HfTi2N3 (I4/mmm) by PET-OMAD-S (machine-learned potential) → formation enthalpy -1.94 eV atom⁻¹
monoclinic PbSi3O8 (C2), F_i⁰, simulation box of 24 atoms by DFT-PBE → total spin magnetic moment of the cell 1 Bohr magnetons, maximum site-projected spin moment 0.489 Bohr magnetons
hafnium indium carbide MAX phase (P63/mmc), V_In⁰, simulation box of 32 atoms by DFT (LDA) → density of states within about 0.4 eV of the Fermi energy 0.370 states/eV per atom
WSiGe (Pmmn), (010) surface, 12.0 Å film by DFT-PBE (remark: doubtful: it includes the strain energy of another functional's geometry) → surface energy per unit area 1.87 J m-2
orthorhombic sodium trisulfide (Na2S3) (Cmc21) by r2SCAN+rVV10 → hole effective mass (harmonic mean over directions) 1.666 mₑ
hexagonal boron nitride (BN) (P-6m2), two-dimensional structure, N = 5 layers by rev-vdW-DF2 → cleavage energy Ecl 0.39 J m-2
tetragonal TiMoC (I-4m2) by SCAN → density of states within about 0.4 eV of the Fermi energy 0.563 states/eV per atom
monoclinic MgPb4SnSe5S (Pm) by PET-OMAD-S (machine-learned potential) → Voigt–Reuss–Hill shear modulus 23.86 GPa, Young's modulus (Voigt–Reuss–Hill average) 61.62 GPa, maximum phonon frequency at Γ (simulation cell) 204.1 cm⁻¹, mixing enthalpy with respect to P2/m MgPb4SnS6 and P2/m MgPb4SnSe6 2.265 meV per atom
orthorhombic Ga3As2Sb(010) (Imm2), 18.8 Å thick film by DFT-PBE → electron affinity χ 4.20 eV
hexagonal Ta2VN3(10-11) (P-62m), 7.2 Å thick film by DFT-r2SCAN → density of states within about 0.2 eV of the Fermi energy 0.422 states/eV per atom
SnHfNb2S8 (P3m1), neutral Nb interstitial, 48-atom cell, from the pure elements by r2SCAN+D3(BJ) → defect formation enthalpy ΔHf -1.32 eV
SiGe3O8 (P3m1) by DFT-PBEsol → mass density 2.608 g/cc, average nearest-neighbour interatomic distance 1.671 Å, a 5.517 Å, c lattice constant 9.033 Å, average nearest-neighbor distance around Si (CN = 4) 1.620 Å, average nearest-neighbor distance around Ge (CN = 4) 1.715 Å
monoclinic ordered Hf0.5Ti0.5Cl4 (P2), V_Cl⁰ (site 3 of 4), simulation box of 30 atoms by PBE+D3(BJ) → total spin magnetic moment of the cell 1 Bohr magnetons, maximum site-projected spin moment 0.693 Bohr magnetons
monoclinic AlBN2(010) (Cm), 8.2 Å thick film by HSE06@PBE → electron affinity χ 2.37 eV
orthorhombic ordered In0.5Ga0.5N(010) (Pmc21), 11.8 Å thick film by DFT-PBE → surface energy per unit area 1.37 J m-2
Bi2PCl2I (Pmn21) by DFT (LDA) → lowest q = 0 optical phonon frequency ν_opt (minus sign if imaginary) 27.33 cm⁻¹
hexagonal Nb2CO (P-62m), Hf_Nb (next to 3 C and 3 O), doped with 16.7% hafnium by DFT-PBE → density of states within about 0.4 eV of the Fermi energy 0.132 states/eV per atom
monoclinic FeNiSi2(100) (P21), 13.4 Å thick film by DFT-PBEsol (remark: doubtful) → E_vac − EF 4.69 eV
α-mercuric sulfide, As_S, 1-in-12 replacement by DFT-HSE06 (remark: doubtful) → computed largest spacing between adjacent energy levels near the Fermi level 1.143 eV; vs lab value: undoped HgS (cinnabar (alpha), P3121): band gap = 2.1 eV (direct)
hexagonal Ga3PAs2(10-10) (P63mc), 10.2 Å thick film by HSE06@PBE → electron affinity χ 3.59 eV
orthorhombic Al2Cu (Cmcm), V_Al⁰ (next to 6 Al and 6 Cu), Al-rich case, periodic cell with 36 atoms by DFT-PBEsol (remark: doubtful) → defect formation enthalpy ΔHf 0.47 eV
trigonal Ta2VC3(10-10) (P-3m1), 10.8 Å thick film by DFT-PBE → density of states within about 0.2 eV of the Fermi energy 0.388 states/eV per atom
orthorhombic indium monosulfide (InS) (Pnnm) by DFT-r2SCAN → a 4.707 Å, lattice parameter b 10.66 Å, c lattice constant 3.963 Å; vs lab value: a = 4.451, b = 10.65, c = 3.946 Å (orthorhombic, single crystal, 275 K, single-crystal X-ray diffraction, on the paper's own axes)
MoAlB MAB phase (Cmcm), (001) surface, 4.6 Å film by DFT-PBEsol → average nearest-neighbour interatomic distance 2.133 Å, separation of the film's two opposite outermost atomic planes 3.291 Å, minimum atomic pair distance r_min 1.744 Å